First-principles data

crystal; space group; system; method; remark; result; experiment
RbPbBi; P63mc; on the lattice of RbSnBi; B3PW91; -; calculated direct gap E_g,dir 0.797 eV; -
TiCl2; Fmm2; +1% biaxial strain in the (010) plane; DD-RSH-CAM; -; calculated direct gap E_g,dir 1.451 eV; -
Pb₃ZnSSe₃; Amm2; at 1 GPa; evGW0@r2SCAN; -; calculated direct gap E_g,dir 0.830 eV; -
C₄H₆N₂Te₂Ge; Pmmn; at 1 GPa; evGW@r2SCAN; -; calculated direct gap E_g,dir 5.398 eV; -
HfSnO4; P-3m1; -; r²SCAN; doubtful: the smearing may have much effect on the result; calculated direct gap E_g,dir 2.941 eV; -
In₃Ga₃P₅As; P3m1; -; optB88-vdW; -; calculated direct gap E_g,dir 0.542 eV; -
Cs₃K₂AuP₂; R3̄m; -; HSE; -; calculated direct gap E_g,dir 2.017 eV; -
Pb₂MgSi₂O₇; P4̄2₁m; -; r²SCAN; -; calculated direct gap E_g,dir 3.426 eV; -
MgCdSe2; I-42d; -; LDA; -; calculated direct gap E_g,dir 1.473 eV; -
Cd8SeS3Te4; Pm; at 4 GPa; HSE; -; calculated direct gap E_g,dir 0.939 eV; -
Pb3ZnS4; Pmm2; -; HSE; -; calculated direct gap E_g,dir 1.089 eV; -
PbSiN₂; I4̄2d; lattice fixed to that of CaSiN₂; HSE12; -; calculated direct gap E_g,dir 1.834 eV; -
Ag₃P; Pm3̄m; -; HISS; -; "calculated direct gap E_g,dir 2.098 eV; hole effective mass m_h* harmonically averaged over directions 0.657 m0; Voigt–Reuss–Hill shear modulus 12.00 GPa; Hill-averaged Young's modulus 33.13 GPa; stiffness matrix element C11 119.3 GPa; stiffness matrix element C12 9.81 GPa"; -
RbCN; R3m; lattice fixed to that of KCN; r²SCAN; -; calculated direct gap E_g,dir 6.224 eV; -
BaMgSeSO8; R3; at 7.5 GPa; r²SCAN; -; calculated direct gap E_g,dir 5.194 eV; -
ordered Ga₀.₃₇₅Al₀.₆₂₅P₀.₁₂₅As₀.₈₇₅; Pm; +1.6% uniaxial strain parallel to [001]; GGA-PBEsol; -; calculated direct gap E_g,dir 0.966 eV; -
LaAu₂ScO₄; C2/m; -; HSE; -; calculated direct gap E_g,dir 3.381 eV; -
GaAl₆P₇; R3m; lattice fixed to that of InAl₆P₇; HSE; -; calculated direct gap E_g,dir 2.947 eV; -
CdAl4P4S; R3m; -; HSE; -; calculated direct gap E_g,dir 3.277 eV; -
CaSnCl₄; C2/m; -; rSCAN; -; calculated direct gap E_g,dir 3.358 eV; -
Li7TaO6; R3; +1% biaxial strain in the (10-10) plane, other dimensions held; GGA-PBEsol; -; calculated direct gap E_g,dir 4.622 eV; -
La2S2Te; Immm; -; HSE; -; calculated direct gap E_g,dir 3.022 eV; -
K2NiF4-type Sr₂TiO₄; -; shear strain of +1.5% between the [110] and [001] directions; GGA-PBEsol; -; calculated direct gap E_g,dir 2.132 eV; -
β-MoSi2; P6222; +1.6% biaxial strain in the (10-10) plane; HSE; -; "calculated direct gap E_g,dir 1.134 eV; E_strained − E_unstrained 10.94 meV per atom; average in-plane stress (tensile positive) 8.270 GPa"; -
ε-InSe; -; +1.2% uniaxial strain parallel to [112̄0]; GW (G0W0@HSE06); -; calculated direct gap E_g,dir 1.468 eV; unstrained InSe (P-6m2): band gap 1.31 eV (4 K, near-band-edge photoluminescence peak)
Ruddlesden-Popper Sr2SnO4; I4/mmm; -; r2SCANh; -; calculated direct gap E_g,dir 4.822 eV; Sr2SnO4 (Cmce): optical gap 4.6 eV (roughly, at an unstated temperature, by optical absorption)
ordered Ge₀.₈₇₅Si₀.₁₂₅; P4̄m2; -2.4% equibiaxial strain in (001); WC; doubtful: the gap is so narrow that the bands may be crossed or inverted; calculated direct gap E_g,dir 0.430 eV; -
K2TlPO4; Imm2; +1.5% biaxial strain in the (001) plane; HSE; -; "calculated direct gap E_g,dir 5.074 eV; hole effective mass m_h* harmonically averaged over directions 1.252 m0; E_strained − E_unstrained 1.305 meV per atom; average in-plane stress (tensile positive) 0.982 GPa"; -
Ca₄TeSF₄; Cmmm; -1.2% uniaxial strain parallel to [010]; LDA; -; calculated direct gap E_g,dir 2.592 eV; -
CaYPTe; R3m; lattice fixed to that of CaLaPTe; GGA-PBEsol; -; calculated direct gap E_g,dir 1.582 eV; -
Mg₂Cd₅Te₇; R3m; -; r2SCANh; -; calculated direct gap E_g,dir 2.006 eV; -
CuAu-ordered CuInS2; P-4m2; -1% uniaxial strain along [110]; HSE; -; "calculated direct gap E_g,dir 1.242 eV; median optical transition energy E_med 6.467 eV; E_strained − E_unstrained 0.383 meV per atom; uniaxial tensile stress (negative in compression) -0.443 GPa"; unstrained CuInS2 (chalcopyrite, I-42d): band gap 1.55 eV (direct)